Mg7Si2O8(OH)6 phase A: calculated and measured properties

### Formation energy
| source | value | notes |
|---|---|---|
| r²SCAN | -2.456 eV/atom | calculated |
| measured | -6935 kJ/mol, or -2.478 eV/atom | formation enthalpy, phase A, 298 K, drop-solution calorimetry |
| measured | -7114.6 kJ/mol, or -2.5427 eV/atom | formation enthalpy, phase A, 298 K, synthetic sample, drop solution calorimetry |
| measured | -7130 kJ/mol, or -2.5481 eV/atom | formation enthalpy, phase A, 298 K |

### Density
| source | value | notes |
|---|---|---|
| r²SCAN | 2.98 g/cm³ | calculated |
| measured | 2.96 g/cm³ | Phase A, calculated from crystal structure |
| measured | 2.95 g/cm³ | phase A |

### Volume
| source | value | notes |
|---|---|---|
| r²SCAN | 8.77 Å³/atom | calculated |
| measured | 8.81 Å³/atom | diffraction |